First-principles data

[DFT (PBE)] trigonal K2PtF6 (P-3m1, #164): calculated smallest direct gap = 2.612 eV
[r2SCAN+rVV10] trigonal Se, -0.5% biaxial strain in the (0001) plane: calculated smallest direct gap = 1.155 eV [measured: unstrained Se (P3221): smallest direct gap = 1.95 eV (at an unstated temperature)]
[r2SCAN meta-GGA] triclinic YLuAl6O12 (P1, #1): calculated smallest direct gap = 4.827 eV
[PBE+D3(BJ)] Hf3SSe5 (P3m1), at 2 GPa (remark: doubtful: the gap is so narrow that the bands may be crossed or inverted): calculated smallest direct gap = 1.115 eV
[PW91] trigonal ordered Ge0.75Si0.25 (P-3m1, #164): calculated smallest direct gap = 0.167 eV
[DFT-LDA] β-GaN: calculated smallest direct gap = 2.017 eV [measured: band gap = 3.3 eV (zincblende, 0 K, direct)]
[r2SCAN meta-GGA] BaCaZr2O6 (Cmcm): calculated smallest direct gap = 4.020 eV
[HSE06@PBE] ZnSiO3 (Ibam), +0.5% uniaxial strain along [010]: calculated smallest direct gap = 5.575 eV
[PBE+D3(BJ)] cristobalite-type BAsO4 (I-4, #82), +3% biaxial strain in the (001) plane, other dimensions held: calculated smallest direct gap = 4.570 eV
[HSE06@PBE] orthorhombic SnPbO2 (Cmc2_1, #36), +4.5% biaxial strain in the (001) plane, other dimensions held: calculated smallest direct gap = 2.587 eV
[HSEsol] α-GeSe: calculated smallest direct gap = 1.439 eV [measured: smallest direct gap = 1.15 eV (single crystal, room-temperature absorption)]
[HSE06 hybrid DFT] hexagonal ScInO3 (P6_3/mmc, #194), on the lattice of ScGaO3: calculated smallest direct gap = 4.831 eV
[PBE0@PBE] BeZnSeTe (R3m): calculated smallest direct gap = 2.859 eV
[DFT (PBE)] rhombohedral ordered LiTa0.5Nb0.5S3 (R3, #146), -1% biaxial strain in the (0001) plane: calculated smallest direct gap = 0.917 eV
[DFT-LDA] monoclinic Bi2STe2 (Cm, #8): calculated smallest direct gap = 0.330 eV [measured: Bi2STe2 (R-3m): band gap = 0.22 eV (polycrystal, from the Seebeck coefficient against temperature)]
[DFT (PBEsol)] ScHf2TaO8 (I-4), +2% biaxial strain in the (001) plane: calculated smallest direct gap = 3.780 eV